First-principles data

RPBE gives monazite CePO4 a cell parameter a of 6.553 Å, a lattice parameter b of 7.194 Å, a lattice parameter c of 8.359 Å and a unit-cell angle β of 125.19 °. In experiments on it, b = 7.025 Å (powder X-ray diffraction, on the paper's own axes).

rVV10 gives RbPb2Br5 in I4/mcm a volume of 33 Å3/atom. In experiments on RbPb2Br5 (I4/mcm), the volume is 32.05 Å³/atom (diffraction).

BEEF-vdW, with its ensemble's spread gives L12 ErPt3 a formation enthalpy of -1.1 eV atom⁻¹. Measurements on it find a formation enthalpy of -0.97 eV per atom (give or take 0.019, by direct synthesis calorimetry).

rVV10 gives NASICON-type RbTi2(PO4)3 a cell parameter a of 8.407 Å and a lattice parameter c of 23.879 Å. As measured, RbTi2(PO4)3 (R-3c) has a = 8.35, c = 23.43 Å (rhombohedral).

PBE0 predicts that monoclinic P2Se5 in No. 14 (after r2SCAN+rVV10 structural relaxation) has a calculated direct gap E_g^dir of 2.68 eV.

r2SCAN+U predicts that monoclinic NaV2O4 in No. 15 has a μ_spin(V) of 1.17 μB.

r²SCAN predicts that orthorhombic Ru2Si3 has a cohesive energy of 5.93 eV atom⁻¹.

vdW-DF-cx predicts that orthorhombic ZnGeN2 in Pna21 has a volume of 11 Å3/atom. As measured, it has a volume of 11.40 Å³/atom (diffraction).

revPBE+D3 predicts that ZnSe has a cell parameter a of 5.628 Å. In the lab, ZnSe (F-43m) shows a = 5.667 Å (cubic).

B3LYP predicts that hexagonal Ti3SiC2 in No. 194 has a C33 of 359 GPa, a C44 of 147 GPa and a C66 of 139 GPa.

r²SCAN predicts that chalcopyrite ZnGeAs2 in I-42d has a volume of 23 Å3/atom. Experimentally, ZnGeAs2 (I-42d) has a volume of 22.40 Å³/atom (diffraction).

revPBE predicts that Bi3FeMo2O12 in C2/c has an ε_inf of 5.78.

LDA predicts that NiCO3 in R-3c has a calculated direct gap E_g^dir of 1.25 eV.

BEEF-vdW predicts that filled skutterudite PrFe4P12 (remark: 4f moments left out) has a magnetization M of 0.0 Bohr magnetons per atom.

r2SCANh predicts that cubic CeRu4P12 in No. 204 has a cell parameter a of 8.041 Å. Experimentally, it has a = 8.038 Å (X-ray diffraction).

HSEsol gives orthorhombic BaAg2SnS4 in No. 23 a volume of 24 Å3/atom. Experimentally, it has a volume of 24.78 Å³/atom (diffraction).